Computed values

According to PBEsol, the Al2 As4 In3 P1 (112̄0) surface in R3m, #160 (8.4 Å film) (remark: doubtful: it includes the strain energy of another functional's geometry) has a surface energy of 0.62 J/m2.
At the PBE level, the (11-20) surface of TaWN2 in P3m1 (7.6 Å film) shows a work function of 3.72 eV.
At the HSE03 level, gallium incorporated on the platinum sublattice (next to 3 S and 3 Se) in a sheet of Pt4 S4 Se3 Te1 (8.33% Ga) (remark: doubtful: the k-mesh, or the interpolation on it, may be too coarse) shows a largest spin moment on one atom of 0.081 μB.
According to PBEsol, Hg1 Se1 Te1 Zn1 in R3m, #160 has a lattice constant a of 4.314 Å and a lattice constant c of 21.05 Å.
According to r2SCAN, Y5Sc3In4N12 in I-4m2 has a hole mass (harmonic mean over directions) of 0.367 m_e and an energy of mixing from Sc2InN3 and Y2InN3 in the P4/mmm structure of 28.69 meV/atom.
According to PBE+D3(BJ), AlIn5P5As in P1 (remark: doubtful: it includes the strain energy of another functional's geometry) has an energy of mixing from In6P5As and Al6P5As in the R3 structure of 3.507 meV/atom.
At the MACE-MPA-0 (machine-learned potential) level, Al5 In2 in R3̄m, #166 shows a lowest optical phonon at the zone centre (negative if imaginary) of 28.42 cm⁻¹.
According to LDA, a sheet of SnPb3O4 in I4mm (2 layers) has a computed band gap of 1.47 eV.
According to GW (G₀W₀@PBE), O8 Ti3 Zr1 in C222, #21 has a computed band gap of 3.65 eV.
According to PBEsol, the Mg1 N2 Sn1 (112̄0) surface in P3m1, #156 (6.8 Å film) has a surface energy of 1.41 J/m2.
At the WC level, LaScBi2Al4O12 in P-42m shows a computed band gap of 2.54 eV.
According to HSE06, the As1 Ga1 P1 Tl1 (112̄0) surface in R3m, #160 (6.2 Å film) has an ionization energy of 5.35 eV.
According to PBE+D3(BJ), the As1 In3 P2 (112̄0) surface in P3m1, #156 (6.4 Å film) (remark: doubtful: it includes the strain energy of another functional's geometry) has a surface energy of 0.81 J/m2.
At the PBEsol level, the (100) surface of K3AuGe4 in Pmmn (13.1 Å film) shows an ionization energy of 3.06 eV.
According to PBEsol, arsenic incorporated on the carbon sublattice (site 3 of 10) in C2 Si1 Ti1 in Cm, #8 (1 in 20) (remark: doubtful: it includes the strain energy of another functional's geometry) has a substitution energy of 2.14 eV.
At the SevenNet-l3i5+D3(BJ) (machine-learned potential) level, Al2 Ga1 In1 O6 in R3, #146 shows a volume of 9.8 Å³/atom.
At the SevenNet-0 (machine-learned potential) level, the C2 Nb1 Ta1 (101̄0) surface in P3̄m1, #164 (13.5 Å film) shows a surface energy of 2.08 J/m2.
According to r2SCAN+D3(BJ)-ATM, Bi1 Br9 Cs3 Sb1 in P3m1, #156 has a highest zone-centre vibration of the computed cell of 204.0 cm⁻¹ and an energy of mixing from Cs3Sb2Br9 and Cs3Bi2Br9 in the P-3m1 structure of -0.219 meV/atom.
At the HSE06@PBE level, an atomically thin sheet of 4H-SnS₂ (3 layers) shows an ionization energy of 7.22 eV. Experiment gives SnS2 (P-3m1) an ionisation energy of 6.44 eV (single crystal, 300 K, slight surface contamination, possible band bending, XPS).
At the PW91 level, the Al1 Si2 Y2 (100) surface in Immm, #71 (4.1 Å film) shows a work function of 3.61 eV.
According to SevenNet-0 (machine-learned potential), the Ca1 S1 Sr1 Te1 (112̄0) surface in R3m, #160 (8.8 Å film) has a surface energy of 0.56 J/m2.
According to WC, Al1 O6 Sc1 Y2 in P6̄m2, #187 has a mean electron effective mass of 0.88 m_e.
At the PBE+D3(BJ) level, an atomically thin sheet of Ge1 Pb1 Te2 Tl2 in R3m, #160 (2 layers) shows a work function of 4.99 eV.
According to r2SCAN, nitrogen incorporated on the carbon sublattice (site 2 of 6) in C2 Si1 Zr1 in P3m1, #156 (1 in 24) has a substitution energy of -0.85 eV.
At the PBE level, Cd1 Mg3 O4 in Amm2, #38 (remark: doubtful: it includes the strain energy of another functional's geometry) shows a formation energy of -2.17 eV/atom.
At the LDA level, WTe2 in Pmn21 shows a density of states within about 0.4 eV of the Fermi level of 0.298 states/eV per atom.
At the PBEsol level, copper incorporated on the silver sublattice in Ag1 Al6 in C2/m, #12 (1 in 4) shows a lattice constant a of 9.153 Å, a lattice constant b of 4.026 Å, a lattice constant c of 6.204 Å, a mean distance from the doped site to its 12 nearest neighbours of 2.798 Å and a change in volume per atom of -1.427 %.
At the r2SCAN level, Sn substituting for As in Ru4AsP in P4mm (1 in 4) shows a substitution energy of 1.14 eV.
According to LDA, the (110) surface of CoAgAl2 in P4/mmm (4.0 Å film) has a density of states within about 0.2 eV of the Fermi level of 0.725 states/eV per atom.
At the PBE level, Al1 Ga4 N3 P2 in Cm, #8 shows a volume of 14.8 Å³/atom.
At the HSE06@PBE level, the Al1 Ga1 N2 (112̄0) surface in R3̄m, #166 (8.9 Å film) shows an ionization energy of 5.58 eV.
According to r2SCAN, Cl1 In1 in Cmcm, #63 has a volume of 29.5 Å³/atom. In experiments on Cl1 In1 (P213), the volume is 29.56 Å³/atom (diffraction).